Calculated properties

crystal  space group  case  functional  remark  volume per atom [A^3/atom]  expt.
ZrSn<sub>2</sub>PtSe<sub>8</sub>  P2/m  -  r2SCAN+D3(BJ)  -  25  -
ZnZrPd<sub>2</sub>  P6<sub>3</sub>/mmc  -  DFT-PBEsol  -  17  -
NbB  I4<sub>1</sub>/amd  at 10 GPa  CHGNet 0.3.0 (machine-learned potential)  -  11  NbB (Cmcm) at ambient pressure: volume 11.39 Å³/atom (diffraction)
BiRhF6  R-3  -  DFT-r2SCAN  doubtful: it relaxed to a cell whose proportions differ from the given one's by over 8%  15  -